Calculated properties

r²SCAN gives Hf(CN2)2 (space group Pbcn) a volume of 16 Å³ per atom.
r2SCAN+U predicts that monoclinic TiMnPr$_2$O$_6$ (space group P2$_1$/c, No. 14) has a volume of 13 Å³ per atom.
r2SCANh gives orthorhombic silver(III) oxide (space group Fdd2, No. 43) a volume of 12 Å³ per atom. Experimentally, Ag2O3 (Fdd2) has a volume of 12.36 Å³/atom (diffraction).
PBEsol predicts that ZrRh2Au (space group P4/mmm) has a volume of 16 Å³ per atom.
r2SCAN+rVV10 predicts that monoclinic MoTa$_{12}$O$_{33}$ (space group C2, No. 5) has a volume of 14 Å³ per atom.
r²SCAN predicts that orthorhombic Ba$_3$GeO (space group Pnma, No. 62) has a volume of 31 Å³ per atom.
r²SCAN predicts that tetragonal Sc$_2$La$_2$O (space group P4/mmm, No. 123) has a volume of 24 Å³ per atom.
r2SCAN+rVV10 gives stillwellite-type barium borophosphate a volume of 13 Å³ per atom. As measured, BaBPO5 (P3221) has a volume of 12.92 Å³/atom (diffraction).
r2SCAN+U gives cubic Fe$_4$CoZnO$_8$ (space group F$\bar{4}$3m, No. 216) a volume of 11 Å³ per atom.
r²SCAN predicts that cubic Ni$_4$Ca$_3$Si$_4$ (space group I$\bar{4}$3m, No. 217) has a volume of 17 Å³ per atom.
r2SCAN+rVV10 gives RbLa3Se4 (space group P63/mmc) a volume of 31 Å³ per atom.
r2SCAN+rVV10 gives trigonal NiNdBr (space group P$\bar{3}$m1, No. 164) a volume of 25 Å³ per atom.
r²SCAN predicts that monoclinic CaGeTe$_2$ (space group Pm, No. 6) has a volume of 31 Å³ per atom.
r2SCAN+rVV10 gives monoclinic InRb$_2$Ge$_4$As$_7$ (space group Cm, No. 8) (spin-paired calculation) a volume of 28 Å³ per atom.
r2SCAN+U gives triclinic GaFeBi$_2$O$_6$ (space group P1, No. 1) a volume of 13 Å³ per atom.
r²SCAN predicts that orthorhombic Cu$_2$CaO$_2$ (space group Pnma, No. 62) has a volume of 14 Å³ per atom.
r2SCAN+rVV10 gives orthorhombic Zr$_2$HfO (space group Pnna, No. 52) a volume of 18 Å³ per atom.
r²SCAN gives tetragonal GaCo$_4$Mn$_3$ (space group P4/mmm, No. 123) a volume of 11 Å³ per atom.
r2SCAN+rVV10 predicts that rock salt scandium antimonide has a volume of 25 Å³ per atom. In experiments on it, the volume is 25.14 Å³/atom (diffraction).
r²SCAN gives triclinic copper metavanadate (space group P$\bar{1}$, No. 2) a volume of 12 Å³ per atom.
r²SCAN predicts that tetragonal Ru$_3$Si (space group P4/mmm, No. 123) has a volume of 13 Å³ per atom.
r2SCANh predicts that Ca2Si2As3P (space group C2) has a volume of 23 Å³ per atom.
r²SCAN predicts that orthorhombic SrKP (space group Pnma, No. 62) has a volume of 32 Å³ per atom.
r2SCAN+U predicts that triclinic Fe$_8$Ba$_8$O$_{21}$ (space group P1, No. 1) has a volume of 14 Å³ per atom.